Simulation summary

Task: estimate the LDA+U result for 3R-LaCuO2.
Answer: volume 17.3 Å3/atom
In experiments on it, the volume is 18.10 Å³/atom (diffraction).

Q: What does AK13 give for Li substituting for Ta in M-type LuTaO4 [C2/c] (1 in 4)?
A: The total spin magnetic moment of the cell is 4.001 μ_B and the largest atomic spin magnetic moment is 0.735 μ_B.

Q: What does HSE06 give for HfPd2Cu(100) [I4/mmm] (film 7.9 angstroms in thickness)?
A: The calculated band gap is 0.00 eV.

Task: estimate the HSE06 result for Sc15Mo3N16F2 [C2] (mid pair) (remark: doubtful: it includes the strain energy of another functional's geometry).
Answer: pair interaction energy (negative = attractive) 1.330 eV